Calculated properties

Y<sub>3</sub>BiSe<sub>6</sub> (space group Pm, no. 6) by r2SCAN+rVV10 → heat of formation -1.72 eV/atom
EuThRh2H6 (space group Fm-3m) by r2SCAN → modulus of elasticity in shear 23 GPa, Young's modulus of elasticity 65 GPa
MgHfO2 (space group P63/mmc) by r2SCAN → net magnetization 0.00 μ_B/atom
Tl2OsSbO6 (space group Imm2) by r2SCAN → V/N 14.5 Å^3/atom
BaSrAuBi (space group F-43m, no. 216) by HSE06 → computed E<sub>g</sub>^dir 1.16 eV
iron thiogallate (space group I-4, no. 82) by r2SCAN+rVV10 → maximum on-site magnetic moment 3.29 Bohr magnetons, saturation magnetisation μ_0M_s 0.00 T, energy of the lowest non-ferromagnetic order relative to the ferromagnetic state -3 meV per magnetic atom
β-beryllium oxide by PBE → V/N 7.3 Å^3/atom; vs experimental value: volume 6.97 Å³/atom (diffraction)
double perovskite Ca<sub>2</sub>FeReO<sub>6</sub> by r2SCAN → V/N 11.5 Å^3/atom